Calculated properties

With DFT (r2SCAN), we obtain for AsAu₆O₈P [P23] (in the Ag₆AsPO₈ lattice) a mean nearest-neighbour (NN) spacing of 1.896 Å and an average Au-site bond length (4 nearest neighbors) of 2.372 Å.
With DFT-PBEsol, we obtain for HfNiSi₂ [P4/mmm] a V/N of 13.9 Å3/atom.
Calculations on MoReS₄ [C2/m] with r²SCAN+D3(BJ) yield a ΔH_f of -0.74 eV atom⁻¹.
Calculations on ordered K₀.₆Na₀.₄Br [I4/mmm] with DFT-PBE yield a hole effective mass m_h* harmonically averaged over directions of 1.497 m0, a G_VRH of 8.35 GPa, a Hill-averaged Young's modulus of 21.10 GPa, a stiffness matrix element C11 of 25.13 GPa and a stiffness matrix element C12 of 13.11 GPa.
Calculations on hexagonal Co₂Ge with DFT-PBEsol yield a DOS near E_F (about ±0.2 eV) of 1.062 states/eV per atom.
Calculations on CdO₇PbSi₂ [C2] with SevenNet-0 (machine-learned potential) yield a G_VRH of 44.39 GPa, a Hill-averaged Young's modulus of 118.3 GPa, a Poisson's ratio from the Hill-averaged bulk and shear moduli of 0.333, a polycrystalline longitudinal sound velocity of 5.604 km s⁻¹, a shear sound speed (polycrystalline) of 2.806 km s⁻¹ and an elastic Debye temperature θ_D of 397.9 K.
Calculations on AlB₅Cr₂Ta₃ [P6₃/mmc] with DFT-PBE yield a ΔH_f of -0.25 eV atom⁻¹.
Calculations on Pt₃SbSnZn₃ [Pmm2] (+0.75% isotropic strain within the (100) plane) with PET-MAD-S 1.6 (machine-learned potential) (remark: doubtful: it relaxed to a cell whose proportions differ from the given one's by over 8%) yield a V/N of 17.3 Å3/atom.
With PBEsol+D3(BJ), we obtain for In2GeSiO7 [Cm] (+0.75% biaxial strain in the (100) plane) a theoretical energy gap of 2.12 eV.
With DFT-PBEsol, we obtain for C₅Ta₃WZr [Cm] a shortest C nearest-neighbour distance of 2.171 Å and a longest C–X distance (X = first-shell neighbor) of 2.293 Å.
With DFT-PBE, we obtain for Ga₂S₃ [R3̄c] a V/N of 18.7 Å3/atom. As measured, Ga2S3 (Cc) has a volume of 21.34 Å³/atom (294 K, diffraction).
With hybrid DFT (HSE06), we obtain for ScSr2TaO6 [Pmm2] a theoretical minimum direct energy gap of 3.032 eV.
Calculations on FeAlO3 [R32] (at 4 GPa) with DFT-PBEsol yield a theoretical energy gap of 0.69 eV.
With DFT-PBE, we obtain for MnSe₂Te₄Zn₅ [Cm] an effective mass of electrons of 0.08 m0.
With SevenNet-0 (machine-learned potential), we obtain for LiAuF6 [R-3] (+1.6% biaxial strain in the (0001) plane, other dimensions held) a softest optical mode frequency at q = 0 (negative if unstable) of 79.93 cm^-1.
Calculations on BaO₃Sn [Pm3̄m] (in the SrSnO₃ lattice) with DFT-PBEsol yield a mean nearest-neighbour (NN) spacing of 2.201 Å and an average Ba-site bond length (12 nearest neighbors) of 2.875 Å.